r2SCAN predicts that MgAg3Al in P21/c has a D_calc of 7.32 g/cc, an energy above the convex hull of competing phases of 23 meV per atom, a cohesive energy of the solid of 2.90 eV per atom and a DOS(EF) of 0.29 per eV per atom.
HSE06 predicts that SrHf(BO3)2 in No. 148 has a calculated minimum direct band gap of 7.18 eV.
r2SCAN predicts that wurtzite lanthanum nitride in No. 186 has a formation enthalpy of -1.5 eV per atom. In the lab, LaN (Fm-3m) shows a formation enthalpy of -303.3 kJ/mol (298 K, Barin thermochemical tables).
the RPA on the volume (on r2SCAN's orbitals) gives AsTe in No. 225 a RPA atomic volume of 25.50 Å³/atom.